* Ba2YInSe5 (space group Cmc2_1): r²SCAN (remark: doubtful: it includes the strain energy of another functional's geometry) energy of formation -1.92 eV per atom
* magnesium metastannate (space group R32): PBEsol volume 11.3 Å³ per atom
* InGaN2 (space group P3m1): r²SCAN density 6.561 g/cm³, mean distance to the nearest neighbour 1.994 Å, lattice constant a 3.359 Å, lattice constant c 5.505 Å, mean distance from the N site to its 4 nearest neighbours 2.062 Å
* MgZn3Se4 (space group Pm-3m): HSE03 calculated band gap 0.00 eV
* beta-manganese pyrovanadate (space group C2/m), [100] axis strained uniaxially by -1.5%: PBE largest spin moment on one atom 4.211 μB, energy relative to the unstrained cell 0.843 meV/atom, uniaxial stress, positive in tension -1.333 GPa [expt.: unstrained Mn2V2O7 (alpha, triclinic, P-1): ordered moment = 5.19 μB (single crystal, for Mn, 4 K, single-crystal neutron diffraction refinement)]
* Cd2SSe (space group R3m), (0001) biaxial strain, ε = +1.5%: PBE+D3 lowest optical phonon at the zone centre (negative if imaginary) 35.08 cm⁻¹
* Sn3GeSi2N8 (space group C2): WC hole mass (harmonic mean over directions) 1.508 m_e
* Au2NaClBr2 (space group P3m1), under an applied pressure of 2 GPa: r²SCAN volume 22.5 Å³ per atom
* TaSiC2 (space group P63mc), P3m1 order with 50% unlike pairs: PBE volume 12.5 Å³ per atom
* ZrSnSe4, sheet, +3% biaxial strain in its plane: PBE+rVV10L work function 6.11 eV
* Sc2Fe3Ge5 (space group Ibam): PBE largest spin moment on one atom 0.000 μB
* L12 LaTl3 (space group Pm-3m): PBEsol density of states within about 0.2 eV of the Fermi level 0.534 states/eV per atom, mean Fermi velocity 6.340 10⁵ m/s, shear modulus (Hill average) 24.52 GPa, Young's modulus (Hill average) 63.96 GPa, elastic constant C11 80.18 GPa, elastic constant C12 41.55 GPa